Eu2AgSi3 (Fddd): theory against experiment

Volume. Calculations give 22.25 Å³/atom with DFT (r2SCAN) and 23.3 Å³/atom with PBE+U. Measurements give 22.85 Å³/atom (diffraction).